Al3Y5 [P6_3/mcm, no. 193] / r²SCAN / equilibrium crystal shape (ECS) elongation 1 / flatness of the Wulff polyhedron 1.144 / dominant facet family's share of the equilibrium crystal shape (ECS) area 22 % / average surface energy γ_avg of the Wulff particle 1.08 J m⁻² / formation energy at a particle size of 5 nm -0.106 eV per atom / Wulff shape sphericity Ψ 0.98
Cu2RhZr [Pmmn, no. 59] / r²SCAN / magnetic moment 0.00 μB per atom
AuRb3Sn4 [Pmmn, no. 59] / HSE / calculated direct band gap 1.23 eV / calculated electronic band gap E_g with SOC included 0.95 eV
GaInMgTe4 [I-4, no. 82] / HSE06+D3 / calculated direct band gap 2.15 eV / calculated electronic band gap E_g with SOC included 1.71 eV / mass density 5.41 g/cm³ / formation energy with respect to competing phases 4 meV/atom
Cu8Ir8O48SnSr15 [P1, no. 1] / r2SCAN+U / bulk modulus 125 GPa
ZrNbC2 [R-3m] / r2SCAN+rVV10 / shear modulus 201 GPa / Young modulus 484 GPa; vs experimental value: Zr0.5Nb0.5C (alloy, Fm-3m): Young's modulus = 451 GPa (before irradiation)
O9Ti4Tl2 [C2/m, no. 12] / r2SCAN+rVV10 (on a learned potential's structures, which DFT didn't relax again where its forces were small, with any size correction from that potential's own relaxations) / migration barrier E_m for 3D O diffusion by the vacancy mechanism 3.26 eV
O48P16Sn3WZn4 [P1, no. 1] / r²SCAN / calculated energy band gap 1.58 eV
O5Sc4 [I4/m, no. 87] / r2SCAN+rVV10 / cell volume per atom 11.5 Å³/atom
3C-CSi, Fe(i) defect / r2SCAN, against HSE06's band edges / E_C − E_D 0.77 eV / deepest defect energy level (above the VBM or below the CBM, whichever is closer) 0.82 eV
MgRu2Sc3 [P4/mmm, no. 123] / r²SCAN / cell volume per atom 18.9 Å³/atom
Be2P3SbSi2 [C2, no. 5] / DD-RSH-CAM with spin-orbit coupling / calculated smallest vertical gap relative to the band gap E_g, both from DD-RSH-CAM 0.06 eV
Ga2Pd3Sr [P6/mmm, no. 191] / r²SCAN / heat of formation -0.81 eV per atom
BiSbTe3 [P2/m] / rev-vdW-DF2 / heat of formation -0.17 eV per atom
Ca7Sn16TcO32 [Cm] / r²SCAN / mass density 5.46 g/cm³ / cohesive energy 4.90 eV per atom
Ga2MgTe4 [I-4, no. 82] / an optimally tuned hybrid with spin-orbit coupling / calculated energy band gap 2.20 eV
Bi2SnZn [I-42d, no. 122], face: (0 0 1) / r2SCAN+rVV10, with faces that a learned potential relaxed and DFT didn't / 5 nm particle formation energy from slabs optimized with a machine learning potential rather than DFT 0.207 eV per atom
Ga3Ti4Zn [Fmmm, no. 69], slab: large / RPBE (remark: −2.02 eV and −2.21 eV on other faces) / RPBE adsorption energy of F -1.61 eV
AsSb3Sn2Zn2 [C2, no. 5] / r²SCAN / high-frequency dielectric constant ε_∞ (r2SCAN) 17.46
Bi2CrTi4 [I4/mcm, no. 140] / r²SCAN / heat of formation -0.23 eV per atom
(01-2) Al10O48Si14Sr5 surface [P1, no. 1] / r²SCAN (remark: may be polar) / surface energy per unit area 1.38 J m⁻²
(001) AsBi5Ca8 surface [I-4, no. 82] / r²SCAN / adsorption energy of intact N2 (r²SCAN) -0.27 eV
Ga41Mo8 [R-3, no. 148] / revTPSS / cell volume per atom 17.0 Å³/atom; vs experimental value: volume = 17.43 Å³/atom (300 K, diffraction)
(100) BiHgSb surface [C2/m, no. 12] / r2SCAN+rVV10 / surface energy per unit area 0.39 J m⁻²
BHf2N [Cmcm, no. 63], P in dilute solid solution / r²SCAN / solution energy of P on the N site -1.03 eV / enthalpy of solution of P substituting for N at the solubility limit 2.04 eV / misfit volume of substitutional phosphorus on the nitrogen sublattice 13.4 Å3
La11O48SbY12 [Cm, no. 8] / r²SCAN / bulk modulus 137 GPa
PdPt31S32 [Immm, no. 71] / r²SCAN / heat of formation -0.54 eV per atom
La5O12Pt2 [C2/m, no. 12] / r2SCAN+rVV10 / cell volume per atom 15.3 Å³/atom
LaPt2Si2 [P4/nmm] / r²SCAN / cell volume per atom 18.3 Å³/atom
InAl3As4 [P-43m] / the study of doping limits (r2SCAN+rVV10, against HSE06's band edges) / n-type Fermi-level limit below E_C -0.07 eV / E_F − E_V at the p-type doping limit -0.27 eV / lower of the n-type and p-type doping limits -0.27 eV
Na2Nd2O6Pt [C2, no. 5] / HSE (remark: 4f levels left out) / calculated direct band gap 3.83 eV / calculated electronic band gap E_g with SOC included 3.82 eV
Al2O6Sr3 [R-3, no. 148] / an estimate of Ce³⁺'s light (r2SCAN+U ΔSCF and a learned potential's force constants, scaled to measurement) / estimated E_em (Ce³⁺, 5d→4f) 2.73 eV